DFT results

According to HSE06, BaMnO6Os (P312, trigonal) (-3% biaxial strain in the (0001) plane) (remark: doubtful) has a highest spin moment of any atom of 2.520 Bohr magnetons.

At the HLE17 level, LaO6RuSr2 (P-1, triclinic) (remark: doubtful: the run may have ended in a false, metastable or unconverged electronic or spin state) shows a highest spin moment of any atom of 1.004 Bohr magnetons.

As measured, C2MnN2S2 (C2/m) has an ordered moment of 4.02 μB (for Mn, 1.5 K, neutron powder diffraction). At the rev-vdW-DF2 level, C2MnN2S2 (C2/m, monoclinic) (spins parallel) shows a highest spin moment of any atom of 4.286 Bohr magnetons.

According to PBEsol, Nb7Ni (Im-3m, cubic) (on the lattice of V7Ni) has a highest spin moment of any atom of 0.000 Bohr magnetons, a Poisson's ratio from the Hill-averaged bulk and shear moduli of 0.359, a longitudinal acoustic velocity (polycrystalline average) of 7.650 km/s, a v_t (polycrystal) of 3.589 km/s and a Debye temperature derived from elastic moduli of 518.2 K.

In experiments on Gd2Mo2O7 (pyrochlore, Fd-3m), the ordered moment is 5.7 μB (for Gd, saturation value, neutron diffraction). According to r2SCAN, Gd2Mo2O7 (C2/m, monoclinic) has a highest spin moment of any atom of 6.725 Bohr magnetons.

According to M11, F2MnS6 (C2/m, monoclinic) (-3.6% biaxial strain in the (010) plane) has a highest spin moment of any atom of 4.777 Bohr magnetons.

At the HSE06 level, Br6GeMn2 (C2/m, monoclinic) shows a highest spin moment of any atom of 4.563 Bohr magnetons.

According to r2SCAN, Ba2CuO6W (I4/mmm, tetragonal) has a highest spin moment of any atom of 0.692 Bohr magnetons.

According to vdW-DF2, CuNdNi4 (Cmmm, orthorhombic) (+1.5% biaxial strain in the (001) plane) has a highest spin moment of any atom of 2.954 Bohr magnetons.

According to HSE06, CrHf2N4Ti (Pmm2, orthorhombic) (+0.8% biaxial strain in the (100) plane) has a highest spin moment of any atom of 3.074 Bohr magnetons.

At the r2SCAN level, Sr2Fe2OSe2F2 (I4/mmm) (spins alternating (101) planes) shows a highest spin moment of any atom of 3.468 Bohr magnetons and an E − E_FM (reference started ferromagnetic) of -4.31 meV per Fe atom.

At the HSE06 level, Ta2VFe3 (R-3m) (spins parallel) shows a highest spin moment of any atom of 2.787 Bohr magnetons.

At the r2SCAN level, FeO6Ti3 (Cmc21, orthorhombic) shows a highest spin moment of any atom of 3.263 Bohr magnetons.

At the r2SCAN0 level, CuF6Gd (R-3m, rhombohedral) shows a highest spin moment of any atom of 6.806 Bohr magnetons.

As measured, Cl3MnRb (phase not stated) has an ordered moment of 3.9 μB (for Mn, 4.2 K, from (100)+(003)+(101) magnetic lines, neutron diffraction). At the PBEsol+U level, Cl3MnRb (P4/mbm, tetragonal) (spins up-up-down) shows a highest spin moment of any atom of 4.597 Bohr magnetons and an energy relative to the solution from a ferromagnetic initial guess of -12.40 meV per Mn atom.

According to PBEsol+SOC, LaO6RuSb (P312, trigonal) has a highest spin moment of any atom of 1.427 Bohr magnetons and a maximum absolute local orbital moment of 0.037 Bohr magnetons.

At the HSE06 level, CuO7P2Zn (C2/c, monoclinic) shows a highest spin moment of any atom of 0.801 Bohr magnetons.

According to HSE06, B2O6SnV (R-3, rhombohedral) (-2.4% uniaxial strain along [0001]) has a highest spin moment of any atom of 1.000 Bohr magnetons, a strain energy of 1.979 meV atom⁻¹ and a uniaxial stress (tension positive) of -2.153 GPa.

According to HSE06, AgCl6NiRh (P-31m, trigonal) has a highest spin moment of any atom of 1.639 Bohr magnetons.

At the r2SCAN level, AgErTe2 (P-421m, tetragonal) (at 4 GPa) shows a highest spin moment of any atom of 2.909 Bohr magnetons.

According to r2SCAN, Cl6InKTiTl (R3, rhombohedral) has a highest spin moment of any atom of 0.875 Bohr magnetons.

At the LDA level, a two-dimensional structure of Br2CoCrS2 (+2% uniaxial strain along a shortest lattice vector, other dimensions held) shows a highest spin moment of any atom of 2.638 Bohr magnetons.

According to r2SCAN, Cr2NiO6Sn (R3, rhombohedral) has a highest spin moment of any atom of 2.904 Bohr magnetons.

According to HSE06, Ba5O14V5 (P-3m1, trigonal) has a highest spin moment of any atom of 2.196 Bohr magnetons.